Crystal, Space group, Case, measured, Functional, Remark, Result
Al6La, "P4/nbm, No. 125", "Zr_La center, 1 of 4 replaced", -, DFT (PBE), -, DOS within ~0.4 eV of EF 0.311 states/eV per atom
(0001) beta-silicon nitride surface, -, 7.3 Å thin film, "bulk Si3N4 (γ, spinel, Fd-3m): band gap 5.05 eV", PBE0@PBE, -, theoretical minimum direct energy gap 3.954 eV
(11-20) CrMo3N4 surface, "P-6m2, No. 187", 4.2 Å thin film, -, DFT (PBE), doubtful, E_surf 2.22 J/m²
BaReO3, R-3m, under +1.5% of biaxial strain in the (111) plane (on the ordered crystal's own axes), -, vdW-DF-cx, -, DOS within ~0.4 eV of EF 0.568 states/eV per atom
HfZr2CN2, P3m1, "neutral C vacancy, 24-atom cell", -, r2SCAN meta-GGA, -, mean outward displacement of first-shell atoms from the defect site 0.060 Å; maximum host-atom displacement 0.063 Å
(001) As2Cr2I2V surface, "C2/m, No. 12", 18.4 Å thin film, -, DFT (PBEsol), -, nearest-neighbor distance averaged over all atoms 2.548 Å; film thickness t from the outermost nuclear positions 15.95 Å; shortest interatomic contact 2.441 Å
cubic dititanium carbide, -, "O_i^{0} center, calculated in a cell of 24 atoms", -, DFT (PBE), -, DOS within ~0.4 eV of EF 0.521 states/eV per atom
MoSeTe, "P6_3mc, No. 186", "S_Se center, 1 of 8 replaced", -, DFT-LDA, -, theoretical largest energy gap near the Fermi level 0.489 eV; theoretical gap between the highest occupied and lowest unoccupied levels 0.489 eV
ordered Al0.5In1.5S3, "R3, No. 146", "H_i^{0} center, relative to the pure elements, supercell of 30 atoms", -, RPBE, doubtful: it includes the strain energy of another functional's geometry, formation enthalpy 1.43 eV
ordered Ta0.5Nb2.5N5, "Cm, No. 8", -, -, DFT (PBE), -, directional harmonic mean hole mass ⟨1/mh*⟩⁻¹ 0.554 m₀
(100) O4TiV surface, "Cmmm, No. 65", 6.4 Å thin film, -, DFT (PBEsol), -, nearest-neighbor distance averaged over all atoms 1.819 Å; film thickness t from the outermost nuclear positions 6.055 Å; shortest interatomic contact 1.728 Å
(110) lanthanum hexaboride surface, "Pm-3m, No. 221", 11.7 Å thin film, -, r2SCAN+D3(BJ), -, DOS within ~0.2 eV of EF 0.197 states/eV per atom
rhombohedral Bi, R-3m, "(11-20) surface, 9.1 Å film", "Bi (rhombohedral, R-3m): work function 4.34 eV", DFT (PBEsol), -, workfunction 4.03 eV
(0001) alpha-zirconium surface, "P6_3/mmc, No. 194", 12.9 Å thin film, Zr (P63/mmc): work function 4.1 eV (thermionic emission), revPBE, -, workfunction 4.10 eV
(11-20) CoPd surface, "R-3m, No. 166", 6.7 Å thin film, -, DFT (PBE), -, nearest-neighbor distance averaged over all atoms 2.505 Å; film thickness t from the outermost nuclear positions 5.431 Å; shortest interatomic contact 2.354 Å
(100) o-hafnium oxide surface, "Pca2_1, No. 29", 7.9 Å thin film, HfO2 (phase not stated): electron affinity 2.5 eV, r2SCAN meta-GGA, -, electron affinity (EA) 2.89 eV
Se2S7, P1, -, -, r2SCAN+rVV10, doubtful: it includes the strain energy of another functional's geometry, ΔH_mix from the P3221 end members Se and S 17.78 meV per atom
bismuth selenoiodide, "Pnma, No. 62", -, -, AM05, doubtful: it relaxed to a cell whose proportions differ from the given one's by over 8%, effective mass of electrons 0.42 m₀
(110) zinc-blende indium phosphide surface, "F-43m, No. 216", 8.4 Å thin film, "surface energy 0.86 J/m² ((110) face, fracture surface energy)", DFT (PBE), -, E_surf 0.57 J/m²
AuNa5O2S, "P4/mmm, No. 123", "Pb_Au center, 1 of 4 replaced", -, PBE0@PBE, -, theoretical gap between the highest occupied and lowest unoccupied levels 1.744 eV; total magnetic moment per cell 1 μB; largest atomic spin magnetic moment 0.112 μB
Ge2Si2TaW, -, "film with its surfaces parallel to the (100) planes, thickness ≈ 8 Å, indices referred to the ordered cell, Sn substituted for the outermost Ge", -, DFT (PBEsol), -, DOS within ~0.2 eV of EF 0.583 states/eV per atom
InAs, Pa-3, "(001) surface, 11.1 Å film", bulk InAs (F-43m): band gap 0.36 eV, WC, -, theoretical E_gap 0.42 eV
wurtzite CdTe, P63mc, "(10-10) surface, 16.2 Å film", CdTe (F-43m): ionisation energy 5.7 eV, HSE06 hybrid DFT, -, ionization potential (IP) 5.78 eV
(100) AuCuHf4 surface, "C2/m, No. 12", 17.2 Å thin film, -, PET-OMAD-S (machine-learned potential), -, E_surf 2.42 J/m²
(010) BaPb surface, "Cmcm, No. 63", 12.9 Å thin film, -, DFT (PBE), -, nearest-neighbor distance averaged over all atoms 3.439 Å; film thickness t from the outermost nuclear positions 9.675 Å; shortest interatomic contact 3.181 Å
AlIn2Sb3, "P3m1, No. 156", -, -, WC, -, theoretical gap between the highest occupied and lowest unoccupied levels 0.000 eV
BrFe2P, "P4mm, No. 99", "nanosheet, N = 2 layers", -, rev-vdW-DF2, -, net magnetization 1.14 μB/atom
InN3ScY, "Imm2, No. 44", "Sn_In center, 1 of 9 replaced", -, vdW-DF-C09, doubtful: it includes the strain energy of another functional's geometry, ΔE_sub 0.86 eV
AlCu, -, "film with its surfaces parallel to the (100) planes, ≈11 Å thick, Al → Ti substitution at the outermost Al sites", -, r2SCAN meta-GGA, -, net magnetization 0.33 μB/atom
(110) B2 nickel monoaluminide surface, -, 10.2 Å thin film, -, DFT (PBE), -, nearest-neighbor distance averaged over all atoms 2.464 Å; film thickness t from the outermost nuclear positions 8.314 Å; shortest interatomic contact 2.420 Å
PtS4Se4Sn2Zr, -, "Sn_Se^{0} center (next to 1 Pt and 2 Sn) in a sheet, calculated in a cell of 36 atoms", -, r2SCAN+rVV10, doubtful, electron affinity (EA) 5.29 eV
Cs2I3Rb, "I4/mmm, No. 139", -, -, DFT (PBEsol), -, volume per atom 53.5 Å³ per atom